Task: estimate the GGA-PBE result for trigonal ordered PbSe0.5Te0.5 (space group P3m1).
Answer: calculated band gap 1.1 eV
In the lab, PbSe0.5Te0.5 (alloy, Fm-3m) shows a band gap of 0.3 eV (300 K, optical gap).

Task: estimate the WC result for rhombohedral ordered LaGa0.5In0.5O3 (space group R-3).
Answer: calculated band gap 3.6 eV